DFT results

According to PBEsol, LuRh3B (Pm-3m) has a calculated E_gap of 0.00 eV.
According to r²SCAN, Tm3Al4 (Cmcm) (remark: 4f levels left out) has a calculated E_gap of 0.00 eV.
According to r2SCANh, Ca₈Zn₇BeO₁₆ (#8) has a calculated E_gap of 3.88 eV.
Experimentally, BaHfN2 (P4/nmm) has a band gap of 2.17 eV (polycrystal, optical absorption edge). At the HSE06 level, BaHfN₂ (#129) shows a calculated E_gap of 2.27 eV.
According to r²SCAN, ScIrSb (#216) has a calculated E_gap of 0.00 eV.
According to GW (G0W0 from HSE06), La₃AgSiS₇ (#173) (start: HSE06) has a calculated E_gap of 3.10 eV.
At the HSE06 level, As4Se2S3 (C2/c) shows a calculated E_gap of 1.39 eV.
According to an optimally tuned hybrid with spin-orbit coupling, MgHgSn₂P₄ (#82) has a calculated E_gap of 1.30 eV.
At the PBEsol level, C11b Zr₂Pd shows a calculated E_gap of 0.00 eV.
According to r2SCANh, calcite-type iron(III) borate (#167) has a calculated E_gap of 3.13 eV.
At the r2SCAN+U level, LiBa2ScO4 (P4/mmm) shows a calculated E_gap of 2.33 eV.
At the HSE06 level, calcium metagermanate perovskite (#62) shows a calculated E_gap of 3.91 eV.
According to HSE06, Na₂PdF₅ (#15) has a calculated E_gap of 3.27 eV.
At the HSE06 level, beta-dialuminium titanium pentaoxide (#63) shows a calculated E_gap of 4.84 eV.
According to HSE06, Gd7Ni2Te2 (Imm2) has a calculated E_gap of 0.00 eV.
According to HSE06, LiHgAsO₄ (#62) has a calculated E_gap of 2.49 eV.